DFT results

## HBr phase III (Cmc21)
optB86b-vdW results
average volume per atom: 21.6 Å^3/atom
experimental value: volume 23.36 Å³/atom (diffraction)